1. TlAlThS4 (space group P21/m): r²SCAN+rVV10 electron effective mass 1.70 mₑ
2. CaNi4In2 (space group I4/mcm): DFT-r2SCAN partial DOS of Ca 3d states at E<sub>F</sub> per eV and Ca atom 0.22, partial DOS of Ni 3d states at E<sub>F</sub> per eV and Ni atom 0.77, partial DOS of In 5s states at E<sub>F</sub> per eV and In atom 0.058, partial DOS of In 5p states at E<sub>F</sub> per eV and In atom 0.53
3. Cr<sub>4</sub>Ga<sub>3</sub>N<sub>3</sub>Sc<sub>2</sub> (space group C2/c): DFT-r2SCAN Cr–N nearest-neighbor distance 2.06 Å, Sc–N nearest-neighbor distance 2.18 Å, Cr–Ga nearest-neighbor distance 2.63 Å
4. cubic CsI<sub>3</sub>Sn (space group Pm-3m): r²SCAN+rVV10 atomic volume 46.6 Å³ per atom [experimental value: CsI3Sn (Pnma): volume = 43.59 Å³/atom (300 K, diffraction)]
5. GeOSe (space group C2): r²SCAN+rVV10 Se 4p electron count per atom (filled states) 4.3, selenium 4p band centre (filled states only, valence band top at zero) -2.21 eV
6. ZnSnSb2 (space group P-4m2): r²SCAN+rVV10 elastic shear modulus 26.9 GPa, modulus of elasticity 68.6 GPa, Poisson's ratio 0.27, ρ<sub>calc</sub> 5.72 g cm⁻³, bulk modulus 50.5 GPa, universal anisotropy factor A<sub>U</sub> 0.54 [experimental value: ZnSnSb2 (I-42d): bulk modulus = 52.6 GPa (polycrystal, from pulse-echo speeds of sound extrapolated to zero porosity); ZnSnSb2 (phase not stated): density = 5.72 g/cm³ (298 K, pycnometry)]
7. CaCe<sub>3</sub>Rb<sub>4</sub>S<sub>8</sub> (space group R-3m): r²SCAN+rVV10 atomic volume 28.7 Å³ per atom
8. Cs4Mn3InCl12 (space group Im-3m): r²SCAN+U+rVV10 absolute value of the nuclear quadrupole coupling constant of manganese 15.7 MHz, max. NQR freq. (Mn) 4.72 MHz, principal EFG component V<sub>zz</sub> at the In site 0.00 ×10²¹ V/m²